Simulation summary

With r²SCAN, we obtain for β-Mn2V2O7 (C2/m) an atomic volume of 12.4 A^3/atom. Measurements on it find a volume of 12.85 Å³/atom (diffraction).
With r²SCAN, we obtain for Ta₁₁NbCr₄ (Pm3̄m, cubic) (-2% uniaxial strain along [111]) an atomic volume of 16.3 A^3/atom.
With r²SCAN-L, we obtain for Mg₄IrCu₃ (P4/mmm, tetragonal) an atomic volume of 15.1 A^3/atom.
Calculations on Ca₆Sc₂O (Fm3̄m, cubic) with GGA-PBEsol yield an atomic volume of 29.8 A^3/atom.
With MACE-MPA-0+D3(BJ) (machine-learned potential), we obtain for BiSbOTe2 (Cmc21) an atomic volume of 26.9 A^3/atom.
Calculations on K₂NaZnF₆ (I4/m, tetragonal) with PET-MAD-S 1.6 (machine-learned potential) (remark: doubtful) yield an atomic volume of 13.9 A^3/atom.
Calculations on inverse Heusler Mn₂CoGe (F4̄3m, cubic) with GGA-PBEsol (remark: doubtful) yield an atomic volume of 11.3 A^3/atom.
Calculations on Ga3Al4P6As (R3m) (+3.6% biaxial strain in the (0001) plane) with GFN1-xTB (tight binding) yield an atomic volume of 23.2 A^3/atom.
With GGA-PBEsol, we obtain for TaPt₂Ni (I4/mmm, tetragonal) (+3% uniaxial strain along [001]) an atomic volume of 14.4 A^3/atom.
Calculations on MgNiSn₂O₆ (R3, rhombohedral) (spins alternating (10-11) planes) with r²SCAN50 yield an atomic volume of 10.8 A^3/atom.
With GGA-PBEsol, we obtain for Mg₂Hg₂STe₃ (R3m, rhombohedral) an atomic volume of 31.4 A^3/atom.
With DFT-LDA, we obtain for MgGa₂Te₄ (I422, tetragonal) (at 2 GPa) an atomic volume of 27.0 A^3/atom.